DFT results

As measured, SnO2 (P42/mnm) has an ionisation energy of 7.9 eV (valence band maximum relative to vacuum). Within r2SCAN, a (100) slab of rutile tin dioxide (film thickness 12.1 Å) is found to have an ionization potential of 8.46 eV.

In the lab, Ge (Fd-3m) shows a volume of 22.64 Å³/atom (298 K, diffraction). Ge (germanium) was studied in PBE, where its volume equals 24.0 Å³ per atom.

Within LAK, AlB2-type vanadium diboride (space group P6/mmm) is found to have a density of states within about 0.4 eV of the Fermi level of 0.378 states/eV per atom.

Within PBEsol, the (11-20) surface of BaCaF4 (space group R-3m) (6.2 Å film) is found to have an ionization potential of 6.25 eV.